Simulation summary

When wurtzite aluminium antimonide (P63mc) is calculated with HSEsol, the calculated Eg is 1.64 eV. Experimentally, AlSb (zincblende, F-43m) has a band gap of 1.6 eV (0 K).
We ran HSE06@PBE on ordered Hg0.5Zn0.5S (P63mc) (uniaxial strain ∥ [11-20]: +2.4%) and found that its calculated Eg is 1.32 eV.
When BiSb3Te6 (Pm) is calculated with PBEsol0, the calculated Eg is 0.78 eV. Measurements on BiSb3Te6 (alloy, R-3m) find a band gap of 0.17 eV (FTIR absorption edge).
When TiGeO4 (Cmmm) is calculated with GW (G0W0@PBE), the calculated Eg is 2.74 eV.
When a 2D slab of zinc(II) sulfide is calculated with HSE06, the calculated Eg is 3.83 eV.
We ran LDA on Ge2BiAsTe5 (P3m1) (ordered, space group P3m1, 20% unlike pairs) and found that its calculated Eg is 0.33 eV.
We ran PBEsol on NiFe (P-6m2) (shear strain of +1.5% between the [1-100] and [0001] directions) and found that its calculated Eg is 0.00 eV.
We ran HSE06 on a 2D slab of CrOI (remark: not the ground state) and found that its calculated Eg is 1.82 eV.